| Crystal | Space group | System | measured | Functional | Remark | Calculated minimum vertical band gap [eV] |
|---|---|---|---|---|---|---|
| Pb7Bi4Se13 | C2/m, No. 12 | uniaxial ε_[100] = +1%, ε⊥ = 0 | unstrained Pb7Bi4Se13 (monoclinic, C2/m): band gap = 0.29 eV | LDA | - | 0.369 |
| clinopyroxene MgGeO3 | C2/c | at 3 GPa | MgGeO3 (Pbca) at ambient pressure: optical gap = 5.68 eV (polycrystal, 295 K, diffuse reflectance) | HSE06@PBE | - | 4.393 |
| In2Ga3AlN6 | P3m1, No. 156 | +1.6% biaxial strain parallel to (11-20) | - | HSE06@PBE | - | 1.283 |
| Ge4SSe3 | Pm | +3.6% uniaxial strain along [100] | - | GW (G0W0@PBEsol) | - | 1.615 |
| LaAlGa2O6 | R3, No. 146 | - | - | GW (G0W0@PBE) | - | 4.951 |
| tetragonal HfO2 | - | at p = 8 GPa | HfO2 (phase not stated) at ambient pressure: smallest direct gap = 5.9 eV | WC+SOC | - | 4.608 |
| Al3NP2 | P3m1, No. 156 | +3% biaxial strain in (0001), no Poisson relaxation | - | PBE | doubtful: the gap is so narrow that the bands may be crossed or inverted | 0.138 |
| AgNO2 | Imm2, No. 44 | - | - | PBE0 | - | 4.028 |
| ZrGeO4 | P-4m2, No. 115 | fixed ZrTiO4 cell | - | r²SCANh | - | 1.936 |
| 3R-WS2 | R3m, No. 160 | - | smallest direct gap = 2.06 eV (3R, 77 K, A exciton transition energy, exciton binding not added) | optB88-vdW | - | 1.815 |
| Ge3Si5 | Cm, No. 8 | - | - | GFN1-xTB (tight binding) | - | 0.545 |
| MgCdZnO3 | Cm, No. 8 | uniaxial ε_[001] = +3%, ε⊥ = 0 | - | PBEsol | - | 0.740 |